| crystal | space group | method | volume [Å³ per atom] | experiment |
|---|---|---|---|---|
| A15 Cr3Ga | Pm-3n | BEEF-vdW | 12.2 | volume 12.58 Å³/atom (diffraction) |